Computed values

AlB₂N₃ (Fmm2, #42) (at 3 GPa) was studied in GW (G0W0@PBE), where its calculated direct band gap equals 4.916 eV.
In experiments on unstrained BaZr0.5Sn0.5O3 (alloy, Pm-3m), the band gap is 4.2 eV (UV-vis diffuse reflectance at room temperature). Within HSE06@PBE, SnZrBa₂O₆ (P4/mmm, #123) (biaxial ε∥ = +2.4%, (110) plane) is found to have a calculated direct band gap of 5.047 eV.
As measured, unstrained TiO2 (anatase, I41/amd) has a smallest direct gap of 3.98 eV (experiment quoted from earlier work). Within r2SCAN, TiO2 (P3221) (+1.6% uniaxial strain along [1-100]) is found to have a calculated direct band gap of 3.945 eV.
Experiment gives unstrained AlCuS2 (chalcopyrite, I-42d) a band gap of 3.5 eV. Within PBE+D3(BJ), chalcopyrite AlCuS₂ (uniaxial strain ε = +3% along [100]) is found to have a calculated direct band gap of 1.457 eV.
Within HSE06, ScYN₂ (P4/mmm, #123) is found to have a calculated direct band gap of 0.954 eV.
Measurements on Si (Fd-3m) find a smallest direct gap of 3.4 eV (298 K, at Γ). diamond cubic Si (Fd-3m) was studied in PBE+SOC, where its calculated direct band gap equals 2.511 eV.
Within LDA, a 2D sheet of ZrHfS₄ (uniaxial strain of +2.4% parallel to the shortest primitive vector) is found to have a calculated direct band gap of 1.153 eV.
Experimentally, Si3N4 (P31c) has an optical gap of 5.6 eV (powder, diffuse reflectance edge). Within GLLB-SC, α-Si3N4 (P31c) is found to have a calculated direct band gap of 7.527 eV.
Ti₂LaKO₆ (Amm2, #38) (biaxial ε∥ = -0.5%, (001) plane) was studied in PBEsol, where its calculated direct band gap equals 2.043 eV.
Measurements on unstrained ZnGeN2 (orthorhombic, Pna21) find a band gap of 3.3 eV (direct). orthorhombic ZnGeN2 (Pna21) (+2% biaxial strain in the (001) plane) was studied in HSE06@PBE, where its calculated direct band gap equals 2.781 eV.
Within r2SCAN, CuAgCl₂ (P3m1, #156) is found to have a calculated direct band gap of 0.588 eV.
Al₅As₄Sb (I-4m2, #119) ((001)-plane biaxial strain: +1%, cell clamped out of plane) was studied in HSEsol, where its calculated direct band gap equals 1.867 eV.